DFT results

Calculations on In3Al4P4As3 in No. 160 (P = 4.5 GPa) with DFT (r2SCAN) yield a volume of 22.4 Å³/atom.

Calculations on D022 NbPd3 in I4/mmm with PET-MAD-S 1.6 (machine-learned potential) yield a volume of 15.3 Å³/atom. In the lab, NbPd3 (I4/mmm) shows a volume of 14.90 Å³/atom (diffraction).

Calculations on Sc3TiSn2N2 in No. 156 (+0.8% isotropic strain within the (0001) plane) with DFT (PBEsol) yield a volume of 16.0 Å³/atom.

With BLYP, we obtain for LaCrH6 in No. 166 (remark: doubtful: it relaxed to a cell whose proportions differ from the given one's by over 8%) a largest spin moment on one atom of 2.738 μB.

With GW (G0W0@r2SCAN), we obtain for Ge2SeTe in Pmn21 a calculated band gap of 0.80 eV.

With hybrid DFT (HSE06), we obtain for NbWTi4Si2C8 in No. 6 a volume of 12.3 Å³/atom.

With rVV10, we obtain for CTe2 in No. 72 a shear modulus (Hill average) of 5.55 GPa, a Young's modulus (Hill average) of 14.06 GPa and a Poisson's ratio (Hill average) of 0.268.

Calculations on C12Cl8N4O2 in C2/m with r2SCAN+D3(BJ) yield a hole mass (harmonic mean over directions) of 1.984 m_e.

Calculations on V11Mo in No. 71 with DFT (r2SCAN) yield a density of states within about 0.4 eV of the Fermi level of 1.478 states/eV per atom.

With rMS-RPBEl, we obtain for CaPdAgPb2 in I-4m2 an energy of formation of -0.26 eV/atom.

With DFT (LDA), we obtain for TiCuAl in No. 74 a net moment of 0.23 μB/atom.

Calculations on YHg2Ga2 in No. 139 with MS-PBEl (remark: doubtful: it includes the strain energy of another functional's geometry) yield an energy of formation of -0.37 eV/atom.

Calculations on C8H7BrO2 in No. 2 (+2% biaxial (001) strain at constant perpendicular cell length) with HSE06+D3(BJ) yield a mean electron mass of 6.83 m_e.

Calculations on Nb3Cr in No. 71 with optB88-vdW yield a density of states within about 0.2 eV of the Fermi level of 1.059 states/eV per atom and a mean Fermi velocity of 4.097 10⁵ m/s.

With PET-OMat-S (machine-learned potential), we obtain for B7N3P3As in No. 44 a volume of 9.4 Å³/atom.

Calculations on Mn3Pt in No. 223 with DFT (PBEsol) yield a density of states within about 0.2 eV of the Fermi level of 1.445 states/eV per atom, a spin polarisation near the Fermi level of 16.01 % and a largest spin moment on one atom of 0.511 μB. Measurements on Mn3Pt (cubic, Pm-3m) find an ordered moment of 3 μB (for Mn, 77 K).

Calculations on LaFCl2 in No. 194 with r2SCAN+D3(BJ) yield an energy of formation of -3.39 eV/atom.

With GW (G0W0@HSE06), we obtain for CO2 in No. 60 (P = 6 GPa) a calculated smallest direct gap of 10.88 eV.

Calculations on Mo2O2ICl7 in No. 1 (P = 2 GPa) with M06-SX yield a calculated smallest direct gap of 1.432 eV.

With hybrid DFT (HSE06), we obtain for Co2Rh4Ni5 in No. 2 a density of states within about 0.4 eV of the Fermi level of 0.319 states/eV per atom, a spin polarisation near the Fermi level of -21.31 % and a largest spin moment on one atom of 2.372 μB.

With DFT (r2SCAN), we obtain for BaSrAl4S8 in C222 (-2% biaxial strain in the (100) plane) a calculated smallest direct gap of 4.176 eV.

Calculations on YZn2O6 in No. 162 with DFT (PBEsol) yield an energy of formation of -1.06 eV/atom.

With DFT (PBEsol), we obtain for KIrO2 in P-3m1 a hole mass (harmonic mean over directions) of 1.697 m_e, a shear modulus (Hill average) of 50.81 GPa, a Young's modulus (Hill average) of 133.5 GPa, an elastic constant C11 of 251.0 GPa and an elastic constant C12 of 94.39 GPa.

With hybrid DFT (HSE06), we obtain for CdZn4S2Se3 in No. 44 (-1% isotropic strain within the (100) plane) a calculated smallest direct gap of 2.348 eV, a hole mass (harmonic mean over directions) of 0.354 m_e, an energy relative to the unstrained cell of 1.702 meV/atom and a mean in-plane stress, positive in tension of -1.197 GPa.

With HSE06+D3, we obtain for C4H10N2O2 in No. 62 (+1.6% isotropic strain within the (100) plane) a calculated band gap of 6.12 eV.

With DFT (PBEsol), we obtain for LaPt2Zn3 in No. 191 (remark: doubtful) a density of states within about 0.2 eV of the Fermi level of 0.430 states/eV per atom.

With hybrid DFT (HSE06), we obtain for chalcopyrite AgAlS2 in I-42d (+3% shear strain between [110] and [001]) a calculated smallest direct gap of 3.169 eV, a hole mass (harmonic mean over directions) of 0.929 m_e, an energy relative to the unstrained cell of 1.173 meV/atom and a shear stress of 0.849 GPa. Experimentally, unstrained AgAlS2 (chalcopyrite, I-42d) has a band gap of 3.13 eV.

With DFT (PBEsol), we obtain for Zn4InAlO7 in P63/mmc (-1.6% uniaxial strain along [1-100]) a mean electron mass of 0.23 m_e.

Calculations on CaCd2S3 in No. 12 with DFT (r2SCAN) yield an energy of formation of -1.31 eV/atom.

Calculations on HfAgSi2 in P4/nmm with rev-vdW-DF2 (remark: doubtful: it includes the strain energy of another functional's geometry) yield an energy of formation of -0.29 eV/atom.

Calculations on WVO4 in I41md with MACE-MPA-0 (machine-learned potential) (remark: doubtful: it relaxed to a cell whose proportions differ from the given one's by over 8%) yield a bulk modulus of 175 GPa.

With DFT (r2SCAN), we obtain for Ga4Al3N7 in No. 160 a hole mass (harmonic mean over directions) of 0.763 m_e.